Calculated properties

compound, symmetry, system, experimental value, method, remark, result
D019 Fe₃Sn, -, spins alternating (0001) planes, "Fe3Sn (D0_19, P63/mmc): a = 5.46, c = 4.36 Å (phase stable 760-900 C)", DFT-PBE, -, cell parameter a 5.347 Å; c 4.452 Å; density ρ 8.623 g/cm³; average nearest-neighbor distance 2.513 Å
CoNiCuAl, I4̄m2, -, -, DFT-PBEsol, -, cell parameter a 3.602 Å; c 6.915 Å; density ρ 7.704 g/cm³; average nearest-neighbor distance 2.496 Å
CdGa₉, Amm2, at 2.5 GPa, -, DFT-r2SCAN, -, cell parameter a 4.664 Å; lattice parameter b 2.913 Å; c 26.23 Å; density ρ 6.895 g/cm³; average nearest-neighbor distance 2.877 Å; mean bond length between the Ga site and its 12 nearest neighbours 2.926 Å
Y₂Mn₂AlB₂, C2/c, -, -, DFT-PBE, -, cell parameter a 16.11 Å; lattice parameter b 5.809 Å; c 9.824 Å; β (conventional cell) 116.2 °
Cs₂LiInCl₆, P4/mmm, +1.6% biaxial strain in the (001) plane, -, DFT-PBEsol, -, cell parameter a 5.223 Å; c 10.41 Å; density ρ 3.511 g/cm³; average nearest-neighbor distance 2.710 Å; shortest In nearest-neighbour distance 2.392 Å; distance from indium to the furthest atom in its first coordination sphere 2.611 Å
NbW3Se8, P-6m2, -, -, r²SCAN+rVV10, -, cell parameter a 3.339 Å; c 26.13 Å; density ρ 8.399 g/cm³; average nearest-neighbor distance 2.547 Å; shortest Se nearest-neighbour distance 2.538 Å; distance from selenium to the furthest atom in its first coordination sphere 2.574 Å
ordered Zr₀.₅Ti₀.₅Si₂, Amm2, -, -, DFT-PBEsol, -, cell parameter a 3.609 Å; lattice parameter b 3.596 Å; c 14.02 Å; density ρ 4.590 g/cm³; average nearest-neighbor distance 2.529 Å
rhombohedral Al₄C₃, R3̄m, +1% uniaxial strain along [0001], "unstrained Al4C3 (R-3m): a = 3.33, c = 24.89 Å (X-ray diffraction), density 2.99 g/cm³ (specific gravity)", DFT-PBEsol, -, cell parameter a 3.335 Å; c 25.24 Å; density ρ 2.951 g/cm³; average nearest-neighbor distance 1.974 Å; shortest C nearest-neighbour distance 1.933 Å; distance from carbon to the furthest atom in its first coordination sphere 2.192 Å
BaTiO₃, Pm, +0.5% biaxial strain in the (001) plane, -, DFT-PBEsol, doubtful, cell parameter a 3.988 Å; c 4.042 Å; average nearest-neighbor distance 2.094 Å; shortest O nearest-neighbour distance 1.844 Å; distance from oxygen to the furthest atom in its first coordination sphere 2.004 Å
LiLa₂RuO₆, P2₁/c, -0.75% biaxial strain in the (100) plane, "LiLa2RuO6 (P21/c): a = 5.556, b = 5.598 Å (powder, 300 K, neutron diffraction, on the paper's own axes)", DFT-PBE, not the ground state, cell parameter a 5.564 Å; lattice parameter b 5.734 Å; c 9.543 Å; density ρ 6.402 g/cm³; average nearest-neighbor distance 2.068 Å; shortest Ru nearest-neighbour distance 1.965 Å
CuInSe₂, R3m, -2% uniaxial strain along [11-20], "unstrained CuInSe2 (chalcopyrite, I-42d): density 5.65 g/cm³", DFT-PBEsol, -, cell parameter a 4.087 Å; c 20.06 Å; density ρ 5.863 g/cm³; average nearest-neighbor distance 2.443 Å; shortest Cu nearest-neighbour distance 2.375 Å; distance from copper to the furthest atom in its first coordination sphere 2.483 Å
PtNi3Ge2Si2, P4mm, -2% biaxial strain in the (001) plane, -, DFT-PBE, -, cell parameter a 3.243 Å; c 9.952 Å; density ρ 9.084 g/cm³; average nearest-neighbor distance 2.389 Å; distance from platinum to the furthest atom in its first coordination sphere 2.847 Å; strain perpendicular to the (001) plane 1.659 %
CuFe₇C₂, P4/mmm, -0.5% biaxial strain in the (001) plane, -, DFT (LDA), -, cell parameter a 5.167 Å; c 3.699 Å; density ρ 8.047 g/cm³; average nearest-neighbor distance 1.979 Å; shortest Fe nearest-neighbour distance 1.817 Å; distance from iron to the furthest atom in its first coordination sphere 2.600 Å
GeSc₂Se₂Te₂, Imm2, -3% biaxial strain in the (001) plane, -, DFT (LDA), -, cell parameter a 5.370 Å; lattice parameter b 5.462 Å; c 11.09 Å; density ρ 5.875 g/cm³; average nearest-neighbor distance 2.656 Å; shortest Te nearest-neighbour distance 2.692 Å
NbRh₂, P6₄22, at 4.5 GPa, -, DFT-PBE, -, cell parameter a 4.829 Å; c 6.777 Å; density ρ 10.87 g/cm³; average nearest-neighbor distance 2.646 Å; mean bond length between the Rh site and its 10 nearest neighbours 2.736 Å
ZrTa₃Si₄, Pmm2, at 4.5 GPa, -, DFT-PBEsol, -, cell parameter a 3.585 Å; lattice parameter b 7.521 Å; c 4.601 Å; density ρ 9.991 g/cm³; average nearest-neighbor distance 2.588 Å; shortest Ta nearest-neighbour distance 2.569 Å
WReS₂Te₂, Pmn2₁, -, -, r²SCAN+D3(BJ), -, cell parameter a 3.271 Å; lattice parameter b 6.032 Å; c 13.14 Å; density ρ 8.830 g/cm³; average nearest-neighbor distance 2.499 Å
ordered W₀.₅Mo₀.₅Te₂, -, "two-dimensional (2D) nanosheet, -0.75% uniaxial strain in its plane, at right angles to a shortest lattice vector", -, DFT-PBEsol, -, cell parameter a 3.499 Å; lattice parameter b 6.007 Å; average nearest-neighbor distance 2.703 Å; distance between the outermost atomic planes 3.622 Å; shortest W nearest-neighbour distance 2.704 Å; distance from tungsten to the furthest atom in its first coordination sphere 2.711 Å
MnCr₂S₄, C2/m, -, -, DFT-PBEsol, -, cell parameter a 12.43 Å; lattice parameter b 3.412 Å; c 5.927 Å; density ρ 4.313 g/cm³; average nearest-neighbor distance 2.346 Å; β (conventional cell) 118.4 °
In5P3As2, R3m, -2.4% biaxial strain in the (0001) plane, -, DFT-PBEsol, -, cell parameter a 4.115 Å; c 52.42 Å; density ρ 5.293 g/cm³; average nearest-neighbor distance 2.542 Å; shortest P nearest-neighbour distance 2.531 Å; distance from phosphorus to the furthest atom in its first coordination sphere 2.544 Å
Sc₅AlN₆, C2/m, -, -, DFT-PBE, -, cell parameter a 9.945 Å; lattice parameter b 4.481 Å; c 6.293 Å; density ρ 4.190 g/cm³; average nearest-neighbor distance 2.189 Å; β (conventional cell) 108.4 °
MnP2O7, P63/m, spins ferromagnetic, -, DFT-PBEsol, -, cell parameter a 4.811 Å; c 12.29 Å; density ρ 3.086 g/cm³; average nearest-neighbor distance 1.567 Å
Ni₃Ga₉Si, P6₃/mmc, -, -, DFT-PBE, -, cell parameter a 7.626 Å; c 7.864 Å
Zr₃Al₃C₅, P6₃/mmc, -, "a = 3.347, c = 27.642 Å (powder, X-ray diffraction), density 5.02 g/cm³ (ceramic)", DFT-r2SCAN, -, cell parameter a 3.348 Å; c 27.63 Å; density ρ 5.135 g/cm³; average nearest-neighbor distance 2.143 Å; shortest Zr nearest-neighbour distance 2.304 Å; distance from zirconium to the furthest atom in its first coordination sphere 2.494 Å